Calculated properties

According to MACE-MPA-0 (machine-learned potential), AlInTi4O2 in P-6m2 has a wavenumber of the lowest-lying optical phonon at the Brillouin zone centre (negative if imaginary) of 73.24 1/cm.

According to r2SCAN, PtNiSi2 in Pmn21 has a cell parameter a of 3.496 Å, a b lattice parameter of 5.363 Å, a c-axis length of 5.802 Å, a mass per unit volume of 9.463 g/cc and an average nearest-neighbour interatomic distance of 2.348 Å.

According to CHGNet 0.3.0 (machine-learned potential), β-Sn in I41/amd (+1.5% biaxial strain in the (001) plane) has a cell volume per atom of 30.5 Å³/atom. Measurements on unstrained Sn (I41/amd) find a volume of 27.06 Å³/atom (298 K, diffraction).

According to HSE06@PBE, ZnCdTe2 in P3m1 (+1.6% biaxial strain parallel to (0001)) has a theoretical energy band gap of 1.65 eV.

At the AM05+U level, YGdN2 in P-6m2 shows a cell volume per atom of 17.3 Å³/atom.

At the RPBE level, HgCdSeTe in R3m (under 1 GPa pressure) shows a cell volume per atom of 33.7 Å³/atom.

At the PBE+U level, Sn2NiCo2Eu in P-62m shows a magnetic moment per atom of 1.08 μB/atom.

According to SevenNet-0 (machine-learned potential), AuSc2NaO4 in C2/m has a heat of formation of -2.55 eV/atom.

According to PET-OMat-S (machine-learned potential), PbVO4 in Cmmm (remark: not the ground state; without LO-TO splitting) has a top zone-centre optical mode of 682 1/cm.

At the PBEsol level, Nb3TaAs2P2 in Cm shows a cell parameter a of 11.93 Å, a b lattice parameter of 3.364 Å, a c-axis length of 6.783 Å, a mass per unit volume of 8.538 g/cc, an average nearest-neighbour interatomic distance of 2.536 Å and a β (conventional cell) of 106.4 deg.

At the PBE+U level, TaCrO4 in Pmn21 (spin-polarized, FM) shows a magnetic moment per atom of 0.50 μB/atom.

At the PET-OMat-S (machine-learned potential) level, WMoO6 in Pmma shows a wavenumber of the lowest-lying optical phonon at the Brillouin zone centre (negative if imaginary) of -280.5 1/cm.